Calculated properties

[MACE-MPA-0+D3(BJ) (machine-learned potential)] cubic ZnO (zinc oxide) [F-43m, No. 216], uniaxially strained by -1.5% along [111]: average volume per atom = 12.1 Å³ per atom; vs measured: unstrained ZnO (P63mc): volume = 11.80 Å³/atom (diffraction)